Computed values

r²SCAN predicts that ZrWC2 (space group P-6m2) has a volume of 11.4 Å³/atom. PBE gives Li4BrCl3 (space group Pm-3m) a volume of 18.2 Å³/atom. PBEsol gives InTe-II (-1% biaxial strain in the (111) plane) a volume of 28.9 Å³/atom. Experiment gives unstrained InTe (Fm-3m) a volume of 29.22 Å³/atom (diffraction). PET-OMAD-S (machine-learned potential) gives LiNiH2 (space group P4/mmm) a volume of 6.1 Å³/atom. PET-OMat-S (machine-learned potential) predicts that face-centered cubic Pt (-0.8% uniaxial strain along [110]) has a volume of 15.6 Å³/atom. In the lab, unstrained Pt (Fm-3m) shows a volume of 15.08 Å³/atom (diffraction). PET-OMat-S+D3(BJ) (machine-learned potential) predicts that cubic CsK2Sb (at 6 GPa) has a volume of 30.9 Å³/atom. MACE-MPA-0 (machine-learned potential) predicts that vacancy-ordered double perovskite Cs2TeI6 (at 0.5 GPa) has a volume of 47.0 Å³/atom. PBEsol gives Al2PSb (space group P3m1) a volume of 24.6 Å³/atom. rev-vdW-DF2 predicts that TaMo2 (space group Fmmm) has a volume of 16.4 Å³/atom. PET-OMat-S (machine-learned potential) predicts that RbICl2 (space group R-3m) has a volume of 36.4 Å³/atom. PBEsol gives 2H-SiC (-1.6% biaxial strain in the (11-20) plane) a volume of 10.1 Å³/atom. As measured, unstrained SiC (P63mc) has a volume of 10.34 Å³/atom (diffraction). PBE predicts that LiNbO3-type LiTaO3 has a volume of 10.9 Å³/atom. Experiment gives it a volume of 10.56 Å³/atom (diffraction). PBE predicts that hcp Hf (space group P63/mmc) has a volume of 22.6 Å³/atom. Experiment gives Hf (P63/mmc) a volume of 22.35 Å³/atom (diffraction). r²SCAN gives cuprite Cu2O (at 4 GPa) a volume of 12.5 Å³/atom. Experiment gives Cu2O (Pn-3m) at ambient pressure a volume of 12.96 Å³/atom (diffraction). PET-OMAD-S (machine-learned potential) predicts that InScAl2N4 (space group R-3m) has a volume of 10.1 Å³/atom. PET-OMAD-S (machine-learned potential) gives CuAl (space group P213) a volume of 13.3 Å³/atom. Experimentally, CuAl (C2/m) has a volume of 14.03 Å³/atom (diffraction).